rhombohedral barium nitride hydride (R-3m), +0.5% biaxial strain in the (0001) plane
functional: PET-OMat-S (machine-learned potential)
V/N: 24.9 Å³ per atom
measured: unstrained Ba2NH (R-3m): volume 23.97 Å³/atom (293 K, diffraction)

AlB2-type titanium diboride (P6/mmm), at 3 GPa
functional: GGA-PBEsol
V/N: 8.3 Å³ per atom
measured: TiB2 (P6/mmm) at ambient pressure: volume 8.55 Å³/atom (diffraction)

cubic Lu3TiN4 (Pm-3m)
functional: PET-OMAD-S (machine-learned potential)
V/N: 11.8 Å³ per atom

rhombohedral B2AsSb (R3m), +3% uniaxial strain along [0001]
functional: PET-OMat-S+D3(BJ) (machine-learned potential)
V/N: 16.1 Å³ per atom